At the WC level, wurtzite CuI [P63mc] shows a volume of 27 Å³/atom. Experiment gives it a volume of 28.51 Å³/atom (diffraction).
At the GGA-PBE level, Sn2GeSiO8 [Pmmm] (+1% biaxial strain in the (100) plane) shows a volume of 11 Å³/atom.
According to PET-OMat-S (machine-learned potential), YAlO3 [R-3c] (at 2 GPa) has a volume of 10 Å³/atom. Experimentally, YAlO3 (P63/mmc) at ambient pressure has a volume of 12.34 Å³/atom (diffraction).
At the DFT-LDA level, LiGaCl4 [C2/m] (+3% uniaxial strain along [010]) shows a volume of 20 Å³/atom.
At the GGA-PBE level, ScBi2FeO6 [R3] shows a volume of 14 Å³/atom.
At the PET-OMAD-S+D3(BJ) (machine-learned potential) level, monoclinic InSe (+0.75% biaxial strain in the (010) plane) shows a volume of 24 Å³/atom.
According to GGA-PBEsol, Co3GeSi4 [R3] has a volume of 12 Å³/atom.
According to rev-vdW-DF2, As4PI [P4mm] has a volume of 24 Å³/atom.
According to DFT-LDA, Sb2GaP2As [Cm] has a volume of 26 Å³/atom.
At the GGA-PBEsol level, Ti2S3O [Amm2] (+0.8% uniaxial strain along [010]) shows a volume of 16 Å³/atom.
According to PET-OMat-S (machine-learned potential), Hf2TiN3 [Immm] (+1.6% biaxial strain in the (001) plane) has a volume of 11 Å³/atom.
According to CHGNet 0.3.0 (machine-learned potential), In3GaN4 [R3m] has a volume of 15 Å³/atom.
At the rigid-ion Morse (force field) level, MnO [R-3m] (-1% biaxial strain in the (0001) plane) shows a volume of 11 Å³/atom. Experimentally, unstrained MnO (Fm-3m) has a volume of 10.96 Å³/atom (diffraction).
At the SevenNet-0 (machine-learned potential) level, In3Li5O4 [C2/m] shows a volume of 14 Å³/atom.
At the MACE-MPA-0 (machine-learned potential) level, AlInO3 [R-3c] (+1% biaxial strain in the (0001) plane) shows a volume of 10 Å³/atom.
According to GGA-PBE, half-Heusler PdMnSb [F-43m] has a volume of 20 Å³/atom. Experimentally, it has a volume of 20.16 Å³/atom (diffraction).
According to SevenNet-0 (machine-learned potential), CoCu [P-6m2] has a volume of 11 Å³/atom.
At the MACE-MPA-0 (machine-learned potential) level, LuNi5 [P6/mmm] shows a volume of 13 Å³/atom. As measured, it has a volume of 13.39 Å³/atom (diffraction).
At the revPBE+D3(BJ) level, gamma-Si3N4 [Fd-3m] shows a volume of 8 Å³/atom. Experiment gives Si3N4 (P63/m) a volume of 10.39 Å³/atom (150 K, diffraction).
At the r2SCAN meta-GGA level, matlockite-type BaFBr shows a volume of 25 Å³/atom. As measured, it has a volume of 25.20 Å³/atom (diffraction).
According to DFT-LDA, TiWN [P31m] (+2.4% biaxial strain in the (0001) plane) has a volume of 12 Å³/atom.
According to GGA-PBE, CoNi2B3 [Amm2] (+2% biaxial strain in the (001) plane) has a volume of 8 Å³/atom.
According to GGA-PBEsol, BaAl2HfO6 [R32] has a volume of 11 Å³/atom.
At the r2SCAN+D3(BJ)-ATM level, In5PAs4 [I-4] (+2% biaxial strain in the (001) plane) shows a volume of 28 Å³/atom.